Computed values

L10 CoPt (No. 123), under uniaxial strain of +2.4% in the [110] direction, other dimensions fixed
functional: DFT-r2SCAN
N(E) within ~0.2 eV of E_F: 0.807 states/eV per atom
average electron speed at the Fermi level: 4.370 10⁵ m/s
electron spin polarization in an energy window around E_F: -64.50 %
largest single-site spin moment (m_max): 2.202 Bohr magnetons
E(ε) − E(0): 7.119 meV/atom
applied uniaxial stress (σ > 0 for tension): 5.961 GPa
observed: CoPt (P4/mmm): ordered moment = 1.7 μB (for Co, on a powder)

Co3CuW2 (No. 166), same cell size and shape as Nb2Co3Cu
functional: DFT-r2SCAN
remark: doubtful: the cells may be in different spin or electronic states, so their differences needn't come from the stated change
N(E) within ~0.2 eV of E_F: 0.861 states/eV per atom

CaSiZn (No. 12)
functional: DFT-r2SCAN
N(E) within ~0.2 eV of E_F: 0.246 states/eV per atom
direction-averaged ω_p: 2.811 eV
mean ρ_0 × λ over crystal directions: 33.04 10⁻¹⁶ Ω m²

Hf3In (Pm-3n), at 6 GPa
functional: WC
N(E) within ~0.2 eV of E_F: 0.824 states/eV per atom

SrPdZnAl2 (I4mm)
functional: SCAN
N(E) within ~0.2 eV of E_F: 0.500 states/eV per atom

Ag3BiS4 (I-42m)
functional: DFT (LDA)
N(E) within ~0.2 eV of E_F: 0.486 states/eV per atom

CaIr4Y (No. 216), +2% (001) biaxial strain
functional: HISS
remark: doubtful: the cell isn't fully relaxed
N(E) within ~0.2 eV of E_F: 0.644 states/eV per atom
E(ε) − E(0): 11.52 meV/atom
mean biaxial stress (tension positive): 5.401 GPa

N2Ru (No. 58), at 9 GPa
functional: r2SCAN-L
N(E) within ~0.2 eV of E_F: 0.365 states/eV per atom

CoIr2Ta (No. 119)
functional: WC
N(E) within ~0.2 eV of E_F: 0.921 states/eV per atom
average electron speed at the Fermi level: 2.667 10⁵ m/s

C54-Si2Ti
functional: DFT (LDA)
N(E) within ~0.2 eV of E_F: 0.378 states/eV per atom

InNi4Y (No. 216)
functional: DFT-HSE06
N(E) within ~0.2 eV of E_F: 0.494 states/eV per atom
VRH shear modulus G: 53.18 GPa
polycrystalline Young's modulus (Hill): 141.7 GPa
elastic stiffness coefficient c11: 197.8 GPa
elastic stiffness coefficient c12: 112.2 GPa
elastic stiffness coefficient c44: 61.49 GPa

RuTa2Zr2 (No. 139), same cell size and shape as Ta2Nb2Ru
functional: r2SCAN-L
N(E) within ~0.2 eV of E_F: 0.935 states/eV per atom

LaPtZn (No. 187)
functional: r2SCAN+SOC
N(E) within ~0.2 eV of E_F: 0.637 states/eV per atom

WAs2 (C2/m), +1.2% biaxial strain in the (010) plane
functional: r2SCAN+SOC
N(E) within ~0.2 eV of E_F: 0.350 states/eV per atom

IrNb2Ru5 (No. 38)
functional: optB86b-vdW
N(E) within ~0.2 eV of E_F: 1.292 states/eV per atom

CrMn2Ni (P4/mmm)
functional: DFT (LDA)
remark: doubtful
N(E) within ~0.2 eV of E_F: 1.112 states/eV per atom
average electron speed at the Fermi level: 1.938 10⁵ m/s
electron spin polarization in an energy window around E_F: -14.81 %
largest single-site spin moment (m_max): 2.800 Bohr magnetons